Calculated properties

Compound	Symmetry	Case	Functional	Remark	Result	observed
bcc Fe	Im-3m	-	PBE	-	θD from the mean sound velocity 485.4 K	Debye temperature 470 K (α)
LaVO3	Pnma	-	PBEsol	-	electronic density of states near the Fermi level (within about 0.4 eV) 0.496 states/eV per atom; spin polarization around the Fermi energy 86.38 %	-
In2Ga2As3Sb	No. 160	+1.5% uniaxial strain along [0001]	WC	-	strain energy 1.827 meV per atom; axial stress under uniaxial loading (tensile positive) 1.428 GPa	-
Ge3Si5	No. 156	-0.5% biaxial strain in the (0001) plane	PBEsol	-	mean atomic volume 20.9 Å^3/atom	-
KSrCO3F	No. 187	-	GLLB-SC	doubtful	hole effective mass mh* harmonically averaged over directions 2.805 m0	-
rock-salt sodium fluoride	No. 225	-	HSE06@PBE	-	calculated band gap 8.24 eV	band gap 11.6 eV (NaCl structure)
orthorhombic ZnSiN2	Pna21	-1% uniaxial strain along [001]	PET-MAD-S 1.6 (machine-learned potential)	-	strain energy 1.272 meV per atom; axial stress under uniaxial loading (tensile positive) -3.927 GPa	-
CaMn2Sb2	No. 164	-	r2SCAN	-	maximum atom-resolved spin moment 4.230 Bohr magnetons	ordered moment 3.4 μB (for Mn, neutron diffraction)